[DFT-r2SCAN] BaZrN₂ [No. 122]: formation energy = -1.50 eV per atom
[PBEsol+DMFT] Ni₂CuGa₃ [No. 164], lattice fixed to that of Ni₂CuAl₃: largest lasting magnetic moment of any d shell in the paramagnetic regime = 0.023 μ_B, largest instantaneous d-shell magnetic moment = 0.944 μ_B, effective mass enhancement = 1.127
[SOGGA] Rb₂PdH₄ [No. 136]: mean electronic dielectric constant ε∞ = 2.877, static refractive index n(0) averaged over directions = 1.696, birefringence (ne − no) = 0.026
[DFT-HSE06] LiS [No. 2]: computed E_gap = 2.68 eV
[HSEsol] AsSCl [No. 156], lattice fixed to that of SbSCl: computed minimum direct band gap = 1.972 eV
[DFT-r2SCAN] GaB₃As₂PSb [No. 8]: V/N = 16.4 Å³ per atom
[DFT-HSE06] Hg₂Zn₃SSe₄ [No. 160]: computed E_gap = 0.95 eV
[DFT-r2SCAN] SiTe₂ [No. 122]: computed E_gap = 1.36 eV
[DFT-PBEsol] Zn₇S₂Se₂Te₃ [No. 160]: ΘD (elastic) = 261.8 K
[DFT-HSE06] Mo₃Ge₂Sn [No. 156] (remark: doubtful: it includes the strain energy of another functional's geometry): formation energy = 0.64 eV per atom
[r²SCAN+SOC] L12 Pt3Sn [Pm-3m]: density of states within about 0.2 eV of the Fermi energy = 0.334 states/eV per atom, mean carrier speed at the Fermi energy = 2.593 10⁵ m/s
[DFT-r2SCAN] KTaO₃ [No. 221], optimized from Pm-3m input geometry: softest optical mode frequency at q = 0 (negative if unstable) = -26.55 cm-1
[vdW-DF2] CaIrPtO₆ [No. 149]: V/N = 13.8 Å³ per atom
[DFT-r2SCAN] MgZnGeO4 [Cmc21]: mean electronic dielectric constant ε∞ = 3.843, static refractive index n(0) averaged over directions = 1.960
[PET-OMat-S (machine-learned potential)] Sc₂TiSe₄ [No. 65] (remark: without LO-TO splitting): highest-frequency Γ mode without LO–TO splitting = 266 cm-1
[DFT-HSE06] GdIr₃Pt₂ [No. 191]: bulk modulus B = 240 GPa
[PET-MAD-S 1.6 (machine-learned potential)] C15 TiCo2 [Fd-3m]: V/N = 11.8 Å³ per atom [experimental value: volume 12.55 Å³/atom (diffraction)]
[DFT-r2SCAN] TaNi₆In [No. 187]: density of states within about 0.2 eV of the Fermi energy = 0.417 states/eV per atom
[DFT-HSE06] NbSb [P213]: density of states within about 0.2 eV of the Fermi energy = 0.535 states/eV per atom
[DFT-HSE06] Mn₃Ni [No. 221] (remark: doubtful): density of states within about 0.2 eV of the Fermi energy = 0.593 states/eV per atom, mean carrier speed at the Fermi energy = 4.067 10⁵ m/s
[PET-OMat-S (machine-learned potential)] LuAu4In [Cmmm]: V/N = 19.7 Å³ per atom
[SevenNet-l3i5 (machine-learned potential)] LaNiGa [No. 12]: G_Hill = 13.83 GPa, modulus of elasticity (Hill average) = 38.78 GPa, polycrystalline Poisson's ratio ν (Hill average) = 0.403, isotropic aggregate VP = 3.421 km/s, polycrystalline shear wave velocity = 1.382 km/s, ΘD (elastic) = 170.4 K
[DFT-PBEsol] Pb₄AsI₅ [No. 12]: formation energy = -0.63 eV per atom
[r²SCAN+SOC] LaYPtRh [Amm2]: formation energy = -1.04 eV per atom